{"compound": "Cu17AlP9", "space_group": "Pmm2", "method": "r2SCAN", "mean atomic volume [Å^3/atom]": 13.6}
{"compound": "K3Th4Ir10Si10", "space_group": "I4/mmm", "method": "r2SCAN+rVV10", "mean atomic volume [Å^3/atom]": 21.5}
{"compound": "Ta2NiS6", "space_group": "Cmc21", "method": "r2SCAN+rVV10", "mean atomic volume [Å^3/atom]": 19.3}
{"compound": "Pd2B", "space_group": "Pa-3", "method": "r2SCAN", "mean atomic volume [Å^3/atom]": 12.3, "measured": "Pd2B (Pnnm): volume = 12.47 Å³/atom (diffraction)"}
{"compound": "K4MgO3", "space_group": "P-1", "method": "r2SCAN+rVV10", "mean atomic volume [Å^3/atom]": 17.4}
{"compound": "Ti4CuAu3", "space_group": "P4mm", "method": "r2SCAN", "mean atomic volume [Å^3/atom]": 16.2}
{"compound": "HgCdSi2As4", "space_group": "P2221", "method": "r2SCAN", "mean atomic volume [Å^3/atom]": 24.0}
{"compound": "KC3ON4H", "space_group": "C2/c", "method": "PBE0", "mean atomic volume [Å^3/atom]": 12.6}